With EAM (force field), we obtain for CuAl2 in I4/mmm (-1.2% biaxial strain in the (001) plane) an average volume per atom of 13 Å^3/atom. When unstrained CuAl2 (I4/mcm) is measured, the volume is 14.96 Å³/atom (diffraction).
With PET-OMat-S (machine-learned potential), we obtain for monoclinic Cd5Hg3Te8 in Pm, No. 6 (ordered Pm structure with 33% unlike-atom pairs) an average volume per atom of 37 Å^3/atom.
Calculations on Au in Fm-3m with LAK yield an average volume per atom of 19 Å^3/atom. In experiments on it, the volume is 16.96 Å³/atom (diffraction).
With PBEsol, we obtain for hexagonal Ta2NbC3 in P-6m2, No. 187 (uniaxial strain ∥ [0001]: -2%) an average volume per atom of 13 Å^3/atom.
Calculations on hexagonal InPGe in P63/mmc, No. 194 with PET-OMat-S (machine-learned potential) (remark: doubtful: it relaxed to a cell whose proportions differ from the given one's by over 8%) yield an average volume per atom of 23 Å^3/atom.
Calculations on tetragonal CsRbPb2Cl6 in P4/mmm, No. 123 with PBE yield an average volume per atom of 38 Å^3/atom.
Calculations on GaAl3As3Sb in Cm with PET-OMAD-S (machine-learned potential) yield an average volume per atom of 24 Å^3/atom.
With PET-OMat-S (machine-learned potential), we obtain for monoclinic Mo3CrN4 in C2/m, No. 12 an average volume per atom of 10 Å^3/atom.
With PBEsol+D3, we obtain for zinc-blende KCl an average volume per atom of 41 Å^3/atom. Measurements on KCl (Fm-3m) find a volume of 30.94 Å³/atom (diffraction).
With MACE-MPA-0 (machine-learned potential), we obtain for orthorhombic Ga6P5As in Pmm2, No. 25 (-0.8% equibiaxial strain in (100)) an average volume per atom of 21 Å^3/atom.
With PBEsol, we obtain for hexagonal SmY in P63/mmc, No. 194 (remark: not the ground state) an average volume per atom of 32 Å^3/atom.
With EAM (force field), we obtain for orthorhombic Fe2PtPd3Ni2 in Amm2, No. 38 (uniaxial strain ∥ [010]: +2.4%) an average volume per atom of 13 Å^3/atom.